compound & system & method & result & lab value \\
\hline
alpha-GeSe & 2D form, layer count 4 & r2SCAN+rVV10 & ionization potential (IP) 4.7 eV & GeSe (orthorhombic layered, Pnma): ionisation energy 5.48 eV (XPS) \\
(110) chalcopyrite CuGaSe$_2$ surface & thickness t = 5.9 Å & WC & electron affinity χ 4.7 eV & CuGaSe2 (I-42d): electron affinity 4 eV \\